Simulation summary

crystal  symmetry  case  method  remark  calculated direct band gap [eV]  measured
hexagonal RbAlSiO$_{4}$  P6$_{3}$  on the lattice of KAlSiO4  HSE06@PBE  -  6.697  -
rhombohedral Li$_{4}$PCl  R-3m  +2% biaxial strain in the (0001) plane, other dimensions held  GW (G0W0@PBE)  -  1.905  -
orthorhombic InGaAlP$_{3}$  Imm2  -1.5% biaxial strain in the (001) plane  DFT (LDA)  -  1.254  -
defect chalcopyrite cadmium aluminum sulfide  I-4  -  TASK  -  4.586  band gap 3.94 eV (single crystal, 85 K, transmittance and reflectance)
trigonal BeZnO$_{2}$  P3m1  -  DFT-PBEsol  -  2.069  -
orthorhombic SnSi$_{2}$Ge$_{3}$  C222  +2% biaxial strain in the (001) plane, other dimensions held  DFT-PBE  -  0.319  -
trigonal Ga$_{3}$PAs$_{2}$  P3m1  -  GW (G0W0@PBE)  -  1.639  -
Sc2O3  P-4m2  -  DFT-PBE  -  1.974  Sc2O3 (Ia-3): band gap 6.3 eV
monoclinic ordered Hf$_{0.25}$Ti$_{0.75}$O$_{2}$  Cm  +3.6% shear strain between [001] and [010]  hybrid DFT (HSE06)  -  4.647  -
trigonal AlBNP  P3m1  +2% biaxial strain in the (0001) plane  HSE06@PBE  -  2.015  -
Li2TaAsO6  P4/m  on the lattice of Li2TaNbO6  hybrid DFT (HSE06)  -  2.314  -
trigonal CdZn$_{3}$SeTe$_{3}$  P3m1  at 3 GPa  r2SCAN+SOC  -  0.481  -
trigonal In$_{4}$Ga$_{3}$AlN$_{8}$  P3m1  -1.5% biaxial strain in the (11-20) plane  vdW-DF-cx  doubtful: the gap is so narrow that the bands may be crossed or inverted  0.112  -
tetragonal lutetium orthoniobate (LuNbO$_{4}$)  P-4m2  at 12 GPa  HSE06@PBE  -  4.506  -
orthorhombic AgTlTe  Pnma  -  hybrid DFT (HSE06)  -  1.170  -
Mo4SeTe7  P3m1  +1% uniaxial strain along [1-100]  HSE06@PBE  -  1.074  -
trigonal MgSnPbBr$_{6}$  P312  -  HSE06@PBE  -  2.703  -
brannerite-type zinc metavanadate  -  -1.2% uniaxial strain along [010]  DFT-PBEsol  -  2.239  unstrained ZnV2O6 (C2/m): smallest direct gap 2.6 eV (powder, diffuse reflectance)
monoclinic Na$_{3}$AgH$_{4}$O$_{4}$  Cm  -  DFT-PBE  -  1.343  -
tetragonal tungsten triselenide (WSe$_{3}$)  P4/ncc  -1.5% biaxial strain in the (001) plane, other dimensions held  HSE06@PBE  -  0.740  -
Ga3As2Sb  I-4m2  on the lattice of Al3As2Sb  revTPSS  doubtful: the gap is so narrow that the bands may be crossed or inverted  0.115  -
rhombohedral ordered AlAs$_{0.5}$P$_{0.5}$  R3m  +1% biaxial strain in the (11-20) plane  PBE0  -  3.582  -
rhombohedral ScIn$_{2}$AlO$_{6}$  R3  -  DFT-PBEsol  -  2.948  -
trigonal ordered Mg$_{0.5}$Zn$_{0.5}$O  P3m1  -  hybrid DFT (HSE06)  -  3.410  Mg0.5Zn0.5O (alloy, P63mc): band gap 4.5 eV (film)